| Compound | Symmetry | System | Method | Remark | Result | measured |
|---|---|---|---|---|---|---|
| cadmium selenide (CdSe) | R3m, #160 | - | rev-vdW-DF2 | - | volume 29.6 Å³ per atom | CdSe (P63mc): volume 28.05 Å³/atom (diffraction) |
| S4Sn3Te2 | P3m1, #156 | - | HSE06 | - | density of states within about 0.2 eV of the Fermi level 0.175 states/eV per atom | - |
| Ag7Sn | Fm-3m | +0.5% biaxial strain in the (111) plane | SevenNet-0 (machine-learned potential) | - | lowest optical phonon at the zone centre (negative if imaginary) 53.60 cm⁻¹ | - |
| C4NbTiW2 | Cmm2, #35 | - | PET-OMat-S (machine-learned potential) | - | bulk modulus 300 GPa | - |
| Al3P5Sb2 | I-4m2, #119 | at 3 GPa | PBEsol | - | lattice constant a 3.775 Å; lattice constant c 31.18 Å; density 3.583 g/cm³; mean distance to the nearest neighbour 2.418 Å; mean distance from the Sb site to its 4 nearest neighbours 2.640 Å | - |
| Nb2CoPd3 | C2 | - | PET-OMat-S (machine-learned potential) | - | volume 15.4 Å³ per atom | - |
| osmium disilicide (OsSi2) | Fm-3m, #225 | in the FeSi2 lattice | r²SCAN | - | lowest optical phonon at the zone centre (negative if imaginary) 385.4 cm⁻¹ | - |
| Ge2SnTe3 | Cm, #8 | - | PET-OMat-S (machine-learned potential) | - | volume 30.3 Å³ per atom | - |
| BiSSbTe2 | P2/m, #10 | - | rVV10 | - | volume 32.0 Å³ per atom | - |
| discandium carbide (Sc2C) | P-3m1, #164 | biaxially strained by -1% in the (0001) plane | r²SCAN | - | lattice constant a 3.290 Å; lattice constant c 5.671 Å; density 3.184 g/cm³; mean distance to the nearest neighbour 2.267 Å; shortest distance from C to its first shell of neighbours 2.267 Å; longest distance from C to its first shell of neighbours 2.267 Å | - |
| ZnAl5 | P-1 | - | PBEsol | doubtful: the cells may differ in a second way, such as a distortion that only some of them made, so their differences needn't come from the stated change | density of states within about 0.2 eV of the Fermi level 0.365 states/eV per atom; Drude plasma energy (mean over directions) 10.73 eV; resistivity times mean free path, ρλ (mean over directions) 6.207 10⁻¹⁶ Ω m² | - |
| ordered Fe2Sb0.75As0.25 | I4mm, #107 | - | HSE06 | - | density of states within about 0.4 eV of the Fermi level 0.348 states/eV per atom; spin polarisation near the Fermi level -26.84 %; largest spin moment on one atom 3.215 μB; energy of mixing from Fe2As and Fe2Sb in the P4/nmm structure 21.69 meV/atom | - |
| Fe2GaV | P4/mmm, #123 | - | SevenNet-l3i5 (machine-learned potential) | - | elastic constant C44 75.90 GPa; Poisson's ratio (Hill average) 0.392; longitudinal speed of sound in a polycrystal 5.573 km/s; transverse speed of sound in a polycrystal 2.351 km/s; elastic Debye temperature 346.1 K | - |
| AgAuCu2 | I4/mmm, #139 | - | PBEsol | without LO-TO splitting | highest zone-center phonon frequency 210 cm⁻¹ | - |
| In2SSn | I-42d, #122 | ε_[110] = +2.25%, uniaxial | r²SCAN | - | lattice constant a 6.304 Å; lattice constant c 12.62 Å; density 5.037 g/cm³; mean distance to the nearest neighbour 2.696 Å; shortest distance from S to its first shell of neighbours 2.666 Å; longest distance from S to its first shell of neighbours 2.680 Å | - |
| cubic BaZrO3 | Pm-3m | +2% uniaxial strain along [001] | optB88-vdW | - | energy relative to the unstrained cell 4.749 meV/atom; uniaxial stress, positive in tension 4.880 GPa | - |
| HgPbS2 | P-4m2 | at 0.5 GPa | N12 | - | volume 29.8 Å³ per atom | - |
| BeHgS2 | Cm, #8 | - | PBEsol+D3(BJ) | - | calculated band gap 1.13 eV | - |
| Hf2O7Ra2Sr | I4/mmm, #139 | - | PBEsol | - | formation energy -3.21 eV per atom | - |
| Sr2FeO2F2 | I4/mmm | - | PBEsol | - | density of states within about 0.2 eV of the Fermi level 0.328 states/eV per atom; spin polarisation near the Fermi level -72.94 %; largest spin moment on one atom 2.723 μB | - |
| SrSnSSe | Pmm2 | - | r²SCAN | - | lowest optical phonon at the zone centre (negative if imaginary) -53.61 cm⁻¹ | - |
| C3Nb3W | R3m, #160 | - | r²SCAN | - | calculated band gap 0.00 eV | - |
| RhSbV | F-43m, #216 | - | HSE06 | - | density of states within about 0.2 eV of the Fermi level 0.542 states/eV per atom; spin polarisation near the Fermi level 20.29 %; largest spin moment on one atom 1.905 μB | - |
| IrMo3Nb4 | Pmmm, #47 | - | PBEsol | without LO-TO splitting | highest zone-center phonon frequency 258 cm⁻¹ | - |
| At2CsFr | P4/mmm, #123 | - | PBEsol | - | volume 50.1 Å³ per atom | - |
| Al2IrPt | P4/mmm, #123 | - | r²SCAN | - | formation energy -1.00 eV per atom | - |
| zirconia (ZrO2) | P4_2/nmc, #137 | - | PET-OMAD-S (machine-learned potential) | - | bulk modulus 183 GPa | ZrO2 (phase not stated): bulk modulus 212 GPa |
| Ti2TaAl5 | Pmmm | - | PBEsol | - | volume 15.7 Å³ per atom | - |
| Pb3Sn2Te6Zn | C2/m, #12 | - | r²SCAN | doubtful | mean electron effective mass 0.19 electron masses | - |
| Mn3Pb | P6_3/mmc, #194 | - | r²SCAN | - | net magnetic moment 3.00 μB per atom | - |
| ordered Mg0.75Cd0.25Te | P-43m, #215 | at 1 GPa | r²SCAN+D3(BJ) | - | calculated smallest direct gap 2.487 eV | Mg0.75Cd0.25Te (alloy, F-43m): band gap 2.8 eV (film) |
| AuBaPb3 | I4mm, #107 | - | PBEsol | - | lowest optical phonon at the zone centre (negative if imaginary) 26.77 cm⁻¹ | - |